Calculated properties

GGA-PBEsol predicts that Y₃GaSe₂ in #71 (pressurized to 1.5 GPa) has a volume of 23.1 Å³ per atom.

LDA gives NbRh₃ in #194 a density of states within about 0.2 eV of the Fermi level of 0.614 states/eV per atom.

When AgInSe2 (I-42d) is measured, the volume is 27.27 Å³/atom (diffraction). GGA-PBEsol predicts that AgInSe₂ in #166 has a volume of 21.7 Å³ per atom.

PET-OMat-S (machine-learned potential) predicts that Pd₂Co₈Ni in #12 (remark: without LO-TO splitting) has a highest zone-center phonon frequency of 249 cm⁻¹.

PBEsol+DMFT predicts that Sc₃Zr₃VBi₂ in #189 has a largest lasting moment of a d shell in the paramagnet of 0.267 μB, a largest instantaneous moment of a d shell of 2.029 μB and a mass enhancement of the quasiparticles of 1.047.

rev-vdW-DF2 gives ordered AuN₂Te₀.₅Se₀.₅ in #1 a volume of 25.3 Å³ per atom.

Measurements on unstrained FeGe2 (I4/mcm) find an ordered moment of 1 μB (for Fe, 4.2 K, approximate). r²SCAN predicts that FeGe₂ in #140 (uniaxial strain ∥ [100]: +1%) has a spin polarisation near the Fermi level of -7.87 %, a largest spin moment on one atom of 2.020 μB, an energy relative to the unstrained cell of 0.980 meV/atom and a uniaxial stress, positive in tension of 2.287 GPa.

HSE predicts that VPt₂S₃Se₃ in #8 (in the unit cell of SnPt₂S₃Se₃) has a net magnetic moment of 0.14 μB per atom.

GAM predicts that Ca₈Co in #225 (uniaxial strain ∥ [110]: +0.75%) has a calculated band gap of 0.00 eV.

r²SCAN gives BeFe2O4 in Pnma a largest spin moment on one atom of 4.090 μB.

GGA-PBEsol predicts that ordered Cd₀.₅Hg₀.₅S₀.₅Se₀.₅ in #156 (under biaxial strain of -2.4% in the (0001) plane, other dimensions fixed) has a lowest optical phonon at the zone centre (negative if imaginary) of 20.92 cm⁻¹.

HSE predicts that Li₂MnSiSe₄ in #121 has a calculated band gap of 2.97 eV.